DFT results

formula & space group & case & method & V/N [Å³ per atom] & experiment \\
\hline
Pd6GeSi2 & P-6 & +1% uniaxial strain along [0001] & SCAN & 14.2 & - \\
ZrFe₂SrO₆ & R32, No. 155 & - & PET-OMat-S (machine-learned potential) & 11.9 & - \\
TaF₅ & I4/m, No. 87 & - & r2SCAN+D3(BJ) & 13.6 & TaF5 (C2/m): volume = 14.23 Å³/atom (diffraction) \\
monoclinic HfO₂ & P2₁/c, No. 14 & - & PET-MAD-S 1.6 (machine-learned potential) & 11.6 & volume = 11.53 Å³/atom (diffraction) \\